| Crystal | Symmetry | System | Method | Remark | Result | experimental value |
|---|---|---|---|---|---|---|
| cadmium(II) iodide | - | freestanding sheet | HSE06@PBE | - | calculated VBM–CBM gap 3.38 eV | - |
| Mg14WGa | Amm2 | - | r²SCAN | doubtful: it includes the strain energy of another functional's geometry | E_f 0.15 eV per atom | - |
| Sc2AlBi3 | P-6m2 | on the lattice of Sc2AlSb3 | PBE+rVV10L | - | DOS within ~0.2 eV of E_F 0.321 states/eV per atom | - |
| In4GaAlN6 | Cm | - | PET-MAD-S 1.6 (machine-learned potential) | - | E_f -0.46 eV per atom | - |
| rhombohedral Ge₂O₆SnZr | R3m | - | GW (G₀W₀@PBE) | - | calculated direct band gap 4.500 eV | - |
| Ge4SSe3 | P21 | - | GLLB-SC | - | CBM effective mass 0.27 m0 | - |
| tetragonal BiCa₂O₆Ta | I4/m | - | AM05 | - | calculated VBM–CBM gap 2.54 eV | - |
| tetragonal InNbO₈Si₂ | I4̄m2 | - | vdW-DF-C09 | - | E_f -2.60 eV per atom | - |
| tetragonal CoF₆MnNa | P4₂nm | - | PBE+U | - | unit-cell parameter a 4.846 angstrom; lattice constant c 9.764 angstrom | - |
| delta′-niobium mononitride | - | relaxed from P63/mmc | GGA-PBEsol | - | E_f -1.36 eV per atom | NbN (phase not stated): formation enthalpy = -237.7 kJ/mol (298 K) |
| orthorhombic O₆PbSr₂Ti | Amm2 | - | HSEsol | - | calculated VBM–CBM gap 1.93 eV | - |
| Ba3HfPb2O9 | Amm2 | on the lattice of Ba3HfTi2O9 | r²SCAN | - | calculated direct band gap 1.570 eV | - |
| hexagonal manganese(II) telluride | P6₃/mmc | (0001) biaxial strain, ε = +3.6% | MACE-MPA-0 (machine-learned potential) | - | volume 24.5 Å3/atom | unstrained MnTe (Fm-3m): volume = 26.73 Å³/atom (diffraction) |
| trigonal beryllium chloride | P3̄m1 | - | PBE+D3 | - | volume 17.7 Å3/atom | BeCl2 (Ibam): volume = 22.58 Å³/atom (diffraction) |
| monoclinic Ge₃SnTe₄ | Cm | (001) biaxial strain, ε = -1% | r²SCAN | - | CBM effective mass 0.20 m0 | - |
| tetragonal zirconium(IV) sulfide | I4₁/amd | - | GFN1-xTB (tight binding) | doubtful: it relaxed to a cell whose proportions differ from the given one's by over 8% | volume 24.0 Å3/atom | - |
| hexagonal Ni₅Sc | P6/mmm | uniaxial strain ε = -1.6% along [0001] | GGA-PBEsol | - | DOS within ~0.2 eV of E_F 0.975 states/eV per atom; spin polarization near the Fermi level -30.89 %; largest local magnetic moment (spin contribution) 0.387 μ_B | - |
| antimony triselenide | - | freestanding sheet | GGA-PBE | - | electron affinity χ 4.48 eV | - |
| monoclinic Mo₃NbS₆Se₂ | Pm | - | GFN1-xTB (tight binding) | doubtful: it relaxed to a cell whose proportions differ from the given one's by over 8%; without LO-TO splitting | highest phonon wavenumber at q = 0 (without LO–TO splitting) 388 cm-1 | - |
| tetragonal Al₂EuTe₄ | P4/nbm | - | PBE+U | - | unit-cell parameter a 8.342 angstrom; lattice constant c 6.757 angstrom | - |
| rhombohedral BiLi₂NbO₆ | R3 | (101̄0) biaxial strain, ε = -1% | GGA-PBE | - | lattice constant c 14.03 angstrom; density ρ 6.077 g/cc; average nearest-neighbor distance 1.974 angstrom; min. Li–1NN distance 1.965 angstrom; maximum distance from Li to its first-shell neighbors 2.274 angstrom; out-of-plane strain normal to (101̄0) 0.646 % | - |
| rhombohedral InN₂Sc | R3̄m | +1.5% biaxial strain in (0001), no Poisson relaxation | AM05 | without LO-TO splitting | highest phonon wavenumber at q = 0 (without LO–TO splitting) 553 cm-1 | - |
| rhombohedral perovskite AlBiO₃ | - | +2% biaxial strain in (0001), no Poisson relaxation | r²SCAN | - | E_strained − E_unstrained 10.84 meV atom⁻¹; average in-plane stress (tensile positive) 7.984 GPa | - |
| Pb2TiSnO6 | Pmm2 | - | GGA-PBEsol | - | E_f -1.94 eV per atom | - |